DFT results

KCrO(SO4) (C2/c) was studied in r2SCAN+U (remark: the magnetic order is undecided), where its magnetic moment equals 0.00 μB per atom.
NiV3S6 (C2/m) (double counting: fixed, kelvin: 600) was studied in PBEsol+DMFT at 600 K with a fixed double counting, paramagnetic, where its paramagnet's gap by DMFT equals 0.0 eV, its mass enhancement by DMFT equals 2.0, its electronic heat capacity coefficient γ by DMFT, per formula unit equals 60.9 mJ/(mol K²), its paramagnet's largest lasting local moment along one axis by DMFT equals 0.9 μB and its largest instantaneous local moment along one axis by DMFT equals 2.02 μB.
cubic Laves phase HoAl2 was studied in DFT-r2SCAN (remark: 4f moments left out), where its magnetic moment equals 0.00 μB per atom. In experiments on it, the saturation moment per atom is 2.973 μB (single crystal, 4 K, SQUID magnetometry).
FeOI (Pmmn) was studied in r2SCAN+rVV10, where its volume equals 20.4 Å³ per atom.
Within DFT-r2SCAN, Co2Si3 (P-4c2) is found to have a largest atomic moment of 0.51 μB, a magnetisation of 0.19 T, a size of the spin polarisation at Fermi level of 19 % and a lead of parallel spins over the best other order of 9 meV per magnetic atom.
Within r2SCAN+rVV10, LiAgGa2Te4 (I-4) is found to have a magnetic moment of 0.00 μB per atom.
Within DFT-PBE, TiTaSb (I4/mmm) is found to have a shear modulus of 36 GPa and a Young's modulus of 99 GPa.
Within DFT-PBE, CsLi2GdI6 (R-3) is found to have a computed least direct gap of 1.55 eV.
Na2CdGeSe4 (I-42m) was studied in r2SCAN+rVV10, where its density equals 4.01 g/cm³, its energy above competing phases equals 70 meV/atom and its cohesive energy equals 3.09 eV/atom.
K2OsTaO6 (Fm-3m) was studied in DFT-r2SCAN, where its magnetisation equals 0.00 T.
Within r2SCAN+rVV10, CsRb2Au(N3)2 (P4/nbm) is found to have a volume of 22.4 Å³ per atom.
Within r2SCAN+rVV10, Rb2NaGdF6 (I4/m) (remark: the magnetic order is undecided) is found to have a largest atomic moment of 6.83 μB, a magnetisation of 0.47 T and a lead of parallel spins over the best other order of 0.0 meV per magnetic atom.
LiLuO2 (Pca21) was studied in DFT-r2SCAN, where its magnetic moment equals 0.00 μB per atom.
Within DFT (LDA), BaZrO3 (R-3c) is found to have a computed band gap of 3.32 eV. In experiments on BaZrO3 (cubic perovskite, Pm-3m), the band gap is 5.33 eV.
Within DFT-HSE06, Ca2LaF7 (I4/mmm) is found to have a computed least direct gap of 8.39 eV and a density of 4.48 g/cm³.
Within DFT-PBE, Co3MnO6 (R3) is found to have a density of 6.14 g/cm³, a cohesive energy of 4.94 eV/atom and a states at Fermi level of 0.62 per eV per atom.
Within DFT-r2SCAN, PtCd3Zn (R-3m) is found to have a volume of 22.7 Å³ per atom.
Tl2HgGeTe4 (I-42m) was studied in DFT-HSE06, where its computed band gap equals 0.66 eV.
Within DFT-PBE, Rb2TaF7 (P-4m2) is found to have a magnetic moment of 0.00 μB per atom.
Within DFT-r2SCAN, Ba2B6O11 (Pnn2) is found to have a density of 3.85 g/cm³, an energy above competing phases of 98 meV/atom and a cohesive energy of 6.56 eV/atom.
TaIr3 (P63/mmc) was studied in DFT-PBE, where its shear modulus equals 191 GPa and its Young's modulus equals 480 GPa.
Within DFT-PBE, CaRu2Os2B4 (P-4m2) is found to have a volume of 11.8 Å³ per atom.
Within r2SCAN+rVV10, Ge2As4Te3 (P-3m1) is found to have a volume of 26.2 Å³ per atom.
Tl3TaSe4 (P-43m) was studied in HSEsol, where its volume equals 59.1 Å³ per atom.